Calculated properties

Compound & Space group & System & Functional & Remark & Result & expt. \\
\hline
cubic perovskite CdF$_{3}$K & - & - & PBEsol & - & Hill-averaged shear modulus G$_{H}$ 21.95 GPa; isotropic Young's modulus in the Voigt–Reuss–Hill (VRH) scheme 59.07 GPa; single-crystal elastic constant C11 122.2 GPa; single-crystal elastic constant C12 34.40 GPa; single-crystal elastic constant C44 13.26 GPa & - \\
trigonal CuScTe$_{2}$ & P3m1 & - & PBE & - & Hill-averaged shear modulus G$_{H}$ 23.16 GPa; isotropic Young's modulus in the Voigt–Reuss–Hill (VRH) scheme 60.91 GPa; single-crystal elastic constant C11 90.92 GPa; single-crystal elastic constant C12 40.69 GPa; single-crystal elastic constant C13 36.90 GPa & - \\
GeBiTe2 & C2/m & - & PET-OMAD-S (machine-learned potential) & doubtful: it relaxed to a cell whose proportions differ from the given one's by over 8% & Hill-averaged shear modulus G$_{H}$ 16.78 GPa; isotropic Young's modulus in the Voigt–Reuss–Hill (VRH) scheme 45.52 GPa; highest phonon frequency at q = 0 for the cell used in the calculation 135.0 1/cm; ΔE relative to the R-3m configuration 18.76 meV/atom; ν$_{H}$ 0.357; aggregate compressional wave velocity V$_{P}$ 3.139 km s⁻¹ & - \\
Ta5Pt3Si8 & Pm & - & PET-OMAD-S (machine-learned potential) & - & Hill-averaged shear modulus G$_{H}$ 57.21 GPa; isotropic Young's modulus in the Voigt–Reuss–Hill (VRH) scheme 155.4 GPa; ν$_{H}$ 0.358; aggregate compressional wave velocity V$_{P}$ 4.660 km s⁻¹; S-wave velocity of the polycrystalline material 2.191 km s⁻¹; θ$_{D}$ from elastic constants 298.2 K & - \\
Zr3Ge3N8 & Imm2 & - & MACE-MPA-0+D3(BJ) (machine-learned potential) & - & Hill-averaged shear modulus G$_{H}$ 63.13 GPa; isotropic Young's modulus in the Voigt–Reuss–Hill (VRH) scheme 168.1 GPa; ν$_{H}$ 0.331; aggregate compressional wave velocity V$_{P}$ 6.508 km s⁻¹; S-wave velocity of the polycrystalline material 3.269 km s⁻¹; θ$_{D}$ from elastic constants 475.2 K & - \\
AgAlSSe & R3m & - & MACE-MPA-0 (machine-learned potential) & - & Hill-averaged shear modulus G$_{H}$ 10.36 GPa; isotropic Young's modulus in the Voigt–Reuss–Hill (VRH) scheme 28.89 GPa; single-crystal elastic constant C11 61.47 GPa; single-crystal elastic constant C12 35.34 GPa; single-crystal elastic constant C13 37.51 GPa; single-crystal elastic constant C33 69.64 GPa & - \\
rhombohedral Cu$_{2}$NiPt & R-3m & - & EAM (force field) & - & Hill-averaged shear modulus G$_{H}$ 50.68 GPa; isotropic Young's modulus in the Voigt–Reuss–Hill (VRH) scheme 136.9 GPa; single-crystal elastic constant C11 246.3 GPa; single-crystal elastic constant C12 125.3 GPa; single-crystal elastic constant C13 94.77 GPa; single-crystal elastic constant C33 252.0 GPa & - \\
cubic AgLiSe & F-43m & - & PBEsol & - & Hill-averaged shear modulus G$_{H}$ 19.08 GPa; isotropic Young's modulus in the Voigt–Reuss–Hill (VRH) scheme 51.20 GPa; single-crystal elastic constant C11 73.78 GPa; single-crystal elastic constant C12 43.89 GPa; single-crystal elastic constant C44 22.47 GPa & - \\
Co₂CeKO₆ & P4/mmm, no. 123 & - & MACE-MPA-0 (machine-learned potential) & - & Hill-averaged shear modulus G$_{H}$ 62.00 GPa; isotropic Young's modulus in the Voigt–Reuss–Hill (VRH) scheme 162.3 GPa; single-crystal elastic constant C11 177.2 GPa; single-crystal elastic constant C12 85.31 GPa; single-crystal elastic constant C13 129.0 GPa; single-crystal elastic constant C33 330.4 GPa & - \\
monoclinic Al$_{8}$SSe$_{7}$ & Cm & - & MACE-MPA-0+D3(BJ) (machine-learned potential) & - & Hill-averaged shear modulus G$_{H}$ 18.58 GPa; isotropic Young's modulus in the Voigt–Reuss–Hill (VRH) scheme 47.10 GPa; ν$_{H}$ 0.267 & - \\
trigonal HgTe$_{4}$Zn$_{3}$ & P3m1 & - & PET-OMAD-S (machine-learned potential) & - & Hill-averaged shear modulus G$_{H}$ 18.46 GPa; isotropic Young's modulus in the Voigt–Reuss–Hill (VRH) scheme 48.80 GPa; single-crystal elastic constant C11 69.75 GPa; single-crystal elastic constant C12 36.39 GPa; single-crystal elastic constant C13 27.29 GPa; single-crystal elastic constant C33 90.31 GPa & - \\
hexagonal Ba$_{2}$MgS$_{3}$ & P-6 & - & SevenNet-0 (machine-learned potential) & - & Hill-averaged shear modulus G$_{H}$ 14.04 GPa; isotropic Young's modulus in the Voigt–Reuss–Hill (VRH) scheme 36.59 GPa; single-crystal elastic constant C11 69.75 GPa; single-crystal elastic constant C12 40.80 GPa; single-crystal elastic constant C13 10.26 GPa; single-crystal elastic constant C33 40.31 GPa & - \\
SiMo4Ge7 & Pm & - & PET-OMAD-S (machine-learned potential) & - & Hill-averaged shear modulus G$_{H}$ 108.8 GPa; isotropic Young's modulus in the Voigt–Reuss–Hill (VRH) scheme 269.0 GPa; ν$_{H}$ 0.236; aggregate compressional wave velocity V$_{P}$ 6.138 km s⁻¹; S-wave velocity of the polycrystalline material 3.609 km s⁻¹; θ$_{D}$ from elastic constants 480.3 K & - \\
SiO2 & Ima2 & - & PBEsol & - & Hill-averaged shear modulus G$_{H}$ 18.39 GPa; isotropic Young's modulus in the Voigt–Reuss–Hill (VRH) scheme 44.74 GPa; ν$_{H}$ 0.216; aggregate compressional wave velocity V$_{P}$ 5.273 km s⁻¹; S-wave velocity of the polycrystalline material 3.173 km s⁻¹ & SiO2 (P3221): Poisson's ratio = 0.084 (single crystal, Hill average of measured single-crystal constants); SiO2 (amorphous): longitudinal speed of sound = 5950 m/s (approximate, in silica optical fiber), transverse speed of sound = 3.76 km/s; SiO2 (amorphous, fused quartz): shear modulus = 31 GPa (293 K); SiO2 (amorphous, vitreous silica): Young's modulus = 72 GPa \\
trigonal Mg$_{3}$O$_{4}$Zn & P3m1 & - & PBE & - & Hill-averaged shear modulus G$_{H}$ 46.96 GPa; isotropic Young's modulus in the Voigt–Reuss–Hill (VRH) scheme 124.6 GPa; single-crystal elastic constant C11 188.5 GPa; single-crystal elastic constant C12 100.4 GPa; single-crystal elastic constant C13 74.82 GPa & - \\
trigonal CoPdPt & P3m1 & - & EAM (force field) & - & Hill-averaged shear modulus G$_{H}$ 70.16 GPa; isotropic Young's modulus in the Voigt–Reuss–Hill (VRH) scheme 191.7 GPa; single-crystal elastic constant C11 356.4 GPa; single-crystal elastic constant C12 198.7 GPa; single-crystal elastic constant C13 171.5 GPa; single-crystal elastic constant C33 356.9 GPa & - \\
Ge₂SSeTe₂ & C2/m & - & SevenNet-0 (machine-learned potential) & doubtful: it relaxed to a cell whose proportions differ from the given one's by over 8% & Hill-averaged shear modulus G$_{H}$ 12.00 GPa; isotropic Young's modulus in the Voigt–Reuss–Hill (VRH) scheme 31.76 GPa; ν$_{H}$ 0.323; aggregate compressional wave velocity V$_{P}$ 2.949 km s⁻¹; S-wave velocity of the polycrystalline material 1.508 km s⁻¹; θ$_{D}$ from elastic constants 168.0 K & - \\
tetragonal TaTe$_{4}$ & P4/mcc & - & PBEsol & doubtful: differences from other cells or methods may come from unequal k-meshes, smearings or other settings & Hill-averaged shear modulus G$_{H}$ 20.89 GPa; isotropic Young's modulus in the Voigt–Reuss–Hill (VRH) scheme 53.16 GPa; single-crystal elastic constant C11 85.76 GPa; single-crystal elastic constant C12 20.41 GPa; single-crystal elastic constant C13 12.26 GPa; single-crystal elastic constant C33 88.67 GPa & - \\
SrMgO2 & R-3m & - & LDA & - & Hill-averaged shear modulus G$_{H}$ 65.23 GPa; isotropic Young's modulus in the Voigt–Reuss–Hill (VRH) scheme 166.7 GPa; single-crystal elastic constant C11 192.1 GPa; single-crystal elastic constant C12 93.89 GPa; single-crystal elastic constant C13 74.28 GPa & - \\
trigonal AlGaInN$_{3}$ & P3m1 & - & PET-OMat-S (machine-learned potential) & - & Hill-averaged shear modulus G$_{H}$ 84.95 GPa; isotropic Young's modulus in the Voigt–Reuss–Hill (VRH) scheme 215.1 GPa; single-crystal elastic constant C11 269.5 GPa; single-crystal elastic constant C12 95.92 GPa; single-crystal elastic constant C13 81.93 GPa; single-crystal elastic constant C33 320.8 GPa & - \\
orthorhombic CCrNbSi & Pmm2 & - & MACE-MPA-0 (machine-learned potential) & - & Hill-averaged shear modulus G$_{H}$ 63.75 GPa; isotropic Young's modulus in the Voigt–Reuss–Hill (VRH) scheme 174.1 GPa; ν$_{H}$ 0.365; aggregate compressional wave velocity V$_{P}$ 6.903 km s⁻¹; S-wave velocity of the polycrystalline material 3.180 km s⁻¹; θ$_{D}$ from elastic constants 463.6 K & - \\
alpha-Ti & P63/mmc & - & GFN1-xTB (tight binding) & - & Hill-averaged shear modulus G$_{H}$ 55.90 GPa; isotropic Young's modulus in the Voigt–Reuss–Hill (VRH) scheme 149.4 GPa; single-crystal elastic constant C11 242.5 GPa; single-crystal elastic constant C12 119.1 GPa; single-crystal elastic constant C13 106.1 GPa; single-crystal elastic constant C33 227.7 GPa & shear modulus = 43.4 GPa (single crystal, Hill average of measured single-crystal constants), Young's modulus = 116 GPa (α, hcp, annealed), C11 = 162.4 GPa (single crystal), C12 = 92 GPa (hcp), C13 = 69 GPa (hcp), C33 = 181 GPa (hcp) \\
trigonal NTi$_{2}$ & P-3m1 & - & GFN1-xTB (tight binding) & doubtful: the cell is unstable against strain in DFT & Hill-averaged shear modulus G$_{H}$ 89.61 GPa; isotropic Young's modulus in the Voigt–Reuss–Hill (VRH) scheme 234.0 GPa; single-crystal elastic constant C11 308.4 GPa; single-crystal elastic constant C12 130.7 GPa; single-crystal elastic constant C13 143.9 GPa; single-crystal elastic constant C33 357.5 GPa & - \\
cubic AuCd$_{3}$ & Pm-3m & - & PET-OMAD-S (machine-learned potential) & - & Hill-averaged shear modulus G$_{H}$ 6.34 GPa; isotropic Young's modulus in the Voigt–Reuss–Hill (VRH) scheme 18.51 GPa; single-crystal elastic constant C11 89.95 GPa; single-crystal elastic constant C12 69.29 GPa; single-crystal elastic constant C44 4.52 GPa; ν$_{H}$ 0.460 & - \\
hcp Al & - & initial structure: hcp & EAM (force field) & - & Hill-averaged shear modulus G$_{H}$ 31.61 GPa; isotropic Young's modulus in the Voigt–Reuss–Hill (VRH) scheme 84.09 GPa; single-crystal elastic constant C11 131.0 GPa; single-crystal elastic constant C12 62.28 GPa; single-crystal elastic constant C13 53.96 GPa; single-crystal elastic constant C33 139.9 GPa & Al (Fm-3m): shear modulus = 26 GPa (typical value), Young's modulus = 69 GPa (293 K) \\
trigonal Cu$_{2}$GaInO$_{4}$ & P-3m1 & - & MACE-MPA-0+D3(BJ) (machine-learned potential) & - & Hill-averaged shear modulus G$_{H}$ 42.47 GPa; isotropic Young's modulus in the Voigt–Reuss–Hill (VRH) scheme 115.1 GPa; single-crystal elastic constant C11 176.7 GPa; single-crystal elastic constant C12 81.99 GPa; single-crystal elastic constant C13 94.37 GPa; single-crystal elastic constant C33 360.4 GPa & - \\
zinc blende BiIn & - & - & WC & - & Hill-averaged shear modulus G$_{H}$ 13.99 GPa; isotropic Young's modulus in the Voigt–Reuss–Hill (VRH) scheme 37.20 GPa; total energy with respect to the P4/nmm structure 67.75 meV/atom & - \\
InGa2P3 & P3m1 & on the lattice of InGa2As3 & PBE & - & Hill-averaged shear modulus G$_{H}$ 34.71 GPa; isotropic Young's modulus in the Voigt–Reuss–Hill (VRH) scheme 77.74 GPa; single-crystal elastic constant C11 82.29 GPa; single-crystal elastic constant C12 13.13 GPa; single-crystal elastic constant C13 6.16 GPa; single-crystal elastic constant C33 91.17 GPa & - \\
cubic Fe$_{2}$Ni & Fm-3m & - & PET-OMat-S (machine-learned potential) & - & Hill-averaged shear modulus G$_{H}$ 2.00 GPa; isotropic Young's modulus in the Voigt–Reuss–Hill (VRH) scheme 5.96 GPa; single-crystal elastic constant C11 125.1 GPa; single-crystal elastic constant C12 119.1 GPa; single-crystal elastic constant C44 1.51 GPa & - \\
NbTaAl10 & P312 & - & PET-OMat-S (machine-learned potential) & - & Hill-averaged shear modulus G$_{H}$ 77.13 GPa; isotropic Young's modulus in the Voigt–Reuss–Hill (VRH) scheme 186.4 GPa; single-crystal elastic constant C11 190.7 GPa; single-crystal elastic constant C12 53.91 GPa; single-crystal elastic constant C13 64.85 GPa; single-crystal elastic constant C33 212.8 GPa & - \\
ScVHg & I4mm & - & PET-OMat-S (machine-learned potential) & not the ground state & Hill-averaged shear modulus G$_{H}$ 33.14 GPa; isotropic Young's modulus in the Voigt–Reuss–Hill (VRH) scheme 88.65 GPa; single-crystal elastic constant C11 139.1 GPa; single-crystal elastic constant C12 61.91 GPa; single-crystal elastic constant C13 81.12 GPa; single-crystal elastic constant C33 98.04 GPa & - \\
trigonal S$_{3}$SeTe$_{2}$Zn$_{6}$ & P3m1 & - & PET-OMat-S (machine-learned potential) & - & Hill-averaged shear modulus G$_{H}$ 25.30 GPa; isotropic Young's modulus in the Voigt–Reuss–Hill (VRH) scheme 65.70 GPa; single-crystal elastic constant C11 91.30 GPa; single-crystal elastic constant C12 42.26 GPa; single-crystal elastic constant C13 27.63 GPa; single-crystal elastic constant C33 111.9 GPa & - \\